Simulation summary

Q: What does HSE12 give for BaAg2GeS4 (I222)?
A: The theoretical minimum vertical band gap is 2.315 eV.

Task: estimate the r2SCAN+SOC result for a neutral vacancy on the barium sublattice in Ba2SrInO (P4/mmm) (40-atom cell).
Answer: DOS near EF (about ±0.4 eV) 0.643 states/eV per atom

Q: What does HISS give for EuAuAs (P63/mmc)?
A: The DOS near EF (about ±0.2 eV) is 0.026 states/eV per atom, the spin polarization ratio near the Fermi energy is 52.48 % and the largest local magnetic moment (spin contribution) is 6.975 Bohr magnetons.

Task: estimate the HISS result for a (101)-oriented surface of CaWO4 (I41/a) (9.5 Å film) (remark: doubtful: it includes the strain energy of another functional's geometry).
Answer: surface energy γ 0.62 J m-2

Q: What does LDA give for SrCaCo4Ga4 (F222) (remark: doubtful: it includes the strain energy of another functional's geometry)?
A: The formation energy is -0.26 eV per atom.

Q: What does PBEsol+D3 give for Na2Sb2Se3S (Pm) (remark: doubtful: it includes the strain energy of another functional's geometry)?
A: The formation energy is -0.73 eV per atom.

Task: estimate the LDA result for MgBe3Ge4P8 (C2).
Answer: theoretical band gap Eg 0.80 eV

Task: estimate the LDA result for C11b Cr2Al (I4/mmm).
Answer: DOS near EF (about ±0.4 eV) 0.791 states/eV per atom

Task: estimate the LDA result for Ag2Zn2AlGaSe6 (P1) (remark: doubtful: it includes the strain energy of another functional's geometry).
Answer: ΔH_mix relative to AgZnGaSe3 (Cm) and AgZnAlSe3 (Cm) 0.717 meV per atom

Q: What does HSE06 give for Ti5Au2Al (I4/mmm)?
A: The theoretical band gap Eg is 0.00 eV.

Q: What does r²SCAN give for La3Rh18GaSi11 (C2)?
A: The unit cell dimension a is 10.39 Å, the unit cell dimension b is 12.14 Å and the cell length c is 8.011 Å.

Task: estimate the r2SCAN+SOC result for a (100)-oriented surface of Pt5Cu2Ga (Pbam) (13.4 Å film).
Answer: DOS near EF (about ±0.2 eV) 0.660 states/eV per atom

Q: What does AM05 give for a (100)-oriented surface of scheelite-type CsTcO4 (9.0 Å film)?
A: The E_vac − E_CBM is 3.62 eV.

Q: What does PBEsol give for SrHN (Cmcm) (remark: without LO-TO splitting)?
A: The highest-frequency Γ mode without LO–TO splitting is 3179 1/cm.

Task: estimate the PBEsol result for a (10-10)-oriented surface of CaNi2 (P63/mmc) (13.0 Å film).
Answer: surface energy γ 1.16 J m-2

Task: estimate the MACE-MPA-0 (machine-learned potential) result for Ga substituting for Si (site 2 of 2) in Pt10GeSi4 (P-1) (1 in 8) (remark: doubtful).
Answer: substitution energy 0.49 eV

Task: estimate the r2SCAN+rVV10 result for a bismuth substitutional on osmium in OsCl4 (Cmmm) (1 in 6).
Answer: substitution energy -1.23 eV

Q: What does PBEsol give for a (100)-oriented surface of perovskite ErCrO3 (5.5 Å film)?
A: The theoretical band gap Eg is 0.00 eV.
In the lab, bulk ErCrO3 (Pnma) shows a band gap of 3.28 eV (powder, UV-Vis diffuse reflectance).

Q: What does r²SCAN give for a (110)-oriented surface of Y5SbBi4 (I4/m) (13.9 Å film)?
A: The workfunction is 4.01 eV.

Task: estimate the r²SCAN result for a (100)-oriented surface of Ti3AuAl2 (Cmmm) (7.8 Å film).
Answer: surface energy γ 1.82 J m-2

Task: estimate the vdW-DF3-opt2 result for a (010)-oriented surface of CdHg2S3 (Imm2) (12.4 Å film).
Answer: E_vac − E_CBM 5.27 eV

Q: What does rVV10 give for K2Cu2Si3C (I4mm)?
A: The CBM effective mass is 0.44 m0.

Q: What does PET-OMat-S (machine-learned potential) give for a (100)-oriented surface of Ba2MgP2 (Cmc21) (6.6 Å film)?
A: The surface energy γ is 0.75 J m-2.

Task: estimate the PBEsol+DMFT result for Sb substituting for Ge (site 3 of 3) in ScMn6Ge6 (P6/mmm) (1 in 18).
Answer: largest local d moment surviving at long times in the paramagnet 1.894 Bohr magnetons and largest equal-time local magnetic moment of any d shell 2.600 Bohr magnetons